First-principles data

LAK gives orthorhombic NbV3O8 [Immm, No. 71] a magnetic moment per atom of 0.33 μ_B/atom.
vdW-DF-cx+U predicts that orthorhombic TiCrO2Br2 [Pmm2, No. 25] has a magnetic moment per atom of 0.67 μ_B/atom.
GGA-PBE gives cubic WCo2Al [Fm-3m, No. 225] (ferromagnetically ordered) a magnetic moment per atom of 0.51 μ_B/atom.
In experiments on Mn3Ga (cubic D0_3, Fm-3m), the saturation moment per atom is 0.133 μB (film, 300 K, on V-buffered MgO, possible atomic disorder). r²SCAN predicts that cubic Mn3Ga [Fm-3m, No. 225] (remark: not the ground state) has a magnetic moment per atom of 1.51 μ_B/atom.
In experiments on CrSb2 (I4/mcm), the saturation moment per atom is 0.4 μB (saturation moment). LDA predicts that CuAl2-type chromium diantimonide [I4/mcm, No. 140] (ferromagnetically ordered) has a magnetic moment per atom of 0.69 μ_B/atom.
r²SCAN predicts that trigonal VSnPtSe6 [P3m1, No. 156] has a magnetic moment per atom of 0.14 μ_B/atom.
GGA-PBE predicts that tetragonal LuFe4Al8 [I4/mmm, No. 139] (at 4 GPa) has a magnetic moment per atom of 0.37 μ_B/atom.
LDA gives cubic potassium hexafluoromolybdate(III) [Fm-3m, No. 225] a magnetic moment per atom of 0.30 μ_B/atom.
r²SCAN gives RePtNiGa [F-43m] (remark: not the ground state) a magnetic moment per atom of 0.46 μ_B/atom.
GGA-PBE predicts that orthorhombic Fe2NiB3 [Cmcm, No. 63] (-3% biaxial strain parallel to (001)) has a magnetic moment per atom of 0.16 μ_B/atom.
GGA-PBEsol gives antiperovskite tetracobalt nitride (lattice fixed to that of Mn4N) a magnetic moment per atom of 1.24 μ_B/atom.
LDA predicts that tetragonal CrFePd6 [I4mm, No. 107] (uniaxially strained by +0.75% along [110]) (remark: doubtful: the cells may be in different spin or electronic states, so their differences needn't come from the stated change) has a magnetic moment per atom of 0.33 μ_B/atom.
GGA-PBEsol gives orthorhombic BaHfV2O7 [Imma, No. 74] a magnetic moment per atom of 0.18 μ_B/atom.
MS2 gives hexagonal Ti3Co3Ge2Si [P-62m, No. 189] a magnetic moment per atom of 0.15 μ_B/atom.
Experiment gives FeCo (Pm-3m) a saturation moment per atom of 2.35 μB (CuZn type, 0 K, ordered state). GGA-PBEsol gives B2 FeCo [Pm-3m] a magnetic moment per atom of 2.22 μ_B/atom.
HSEsol gives orthorhombic CoNi3O4 [Cmmm, No. 65] (uniaxially strained by +3% along [001]) a magnetic moment per atom of 1.12 μ_B/atom.